Benchmark for C4H18N2O9P2Zn (P-1)

### Volume
| source | value | notes |
|---|---|---|
| r²SCAN+rVV10 | 8.51 Å³/atom | calculated |
| experiment | 8.90 Å³/atom | 295 K, diffraction |